DFT results

LDA gives tetragonal Cu2 Ge1 Te4 Zn1 [I-42m, tetragonal] ([001] axis strained uniaxially by +3%) (remark: without LO-TO splitting) a top zone-centre optical mode of 222 1/cm.

PET-OMat-S (machine-learned potential) gives a sheet of Hf1 Se1 Te1 (biaxial strain ε_∥ = +1.5%) a strain energy per atom of 3.976 meV per atom and a mean in-plane 2D stress (positive = tensile) of 0.962 N/m.

EAM (force field) predicts that tetragonal Al4 Cu1 Pt1 [P4/mmm, tetragonal] (under 2 GPa) has a volume per atom of 16.9 A^3/atom.

PBE predicts that trigonal Cd1 Mg1 O4 Zn2 [P3m1, trigonal] (biaxially strained by -1.5% in the (0001) plane) has a volume per atom of 13.2 A^3/atom.

PBE predicts that monoclinic C1 O6 Si1 Sn1 [P2, monoclinic] has a volume per atom of 13.4 A^3/atom.

PBEsol gives Ge-I a volume per atom of 22.8 A^3/atom. Experiment gives Ge (Fd-3m) a volume of 22.63 Å³/atom (298 K, diffraction).

PBEsol gives PbCdTe2 [R-3m] (-0.5% biaxial strain in the (11-20) plane) a calculated energy gap of 0.00 eV.

PET-OMAD-S (machine-learned potential) predicts that orthorhombic Ga2 S4 Zn1 [Aem2, orthorhombic] has a volume per atom of 20.4 A^3/atom.

GFN1-xTB (tight binding) predicts that cubic Pd [Fm-3m, cubic] (biaxially strained by -1% in the (001) plane) has a volume per atom of 15.8 A^3/atom. Experiment gives unstrained Pd (Fm-3m) a volume of 14.71 Å³/atom (diffraction).

optB88-vdW predicts that monoclinic Se4 Sn1 Zr1 [P2/m, monoclinic] has a lowest ω_opt(Γ) (< 0 if imaginary) of 17.18 1/cm.

rev-vdW-DF2 gives CrSSe [P3m1] a length of lattice vector a of 3.391 angstrom, a cell parameter along the c axis of 22.00 angstrom, a ρ of 4.942 g/cm3, an average nearest-neighbour interatomic distance of 2.395 angstrom, a smallest first-neighbour distance of chromium of 2.318 angstrom and a maximum distance from Cr to its first-shell neighbors of 2.504 angstrom.

PBE+D3 gives calcite-type ZnCO3 a volume per atom of 9.6 A^3/atom. In the lab, it shows a volume of 9.39 Å³/atom (diffraction).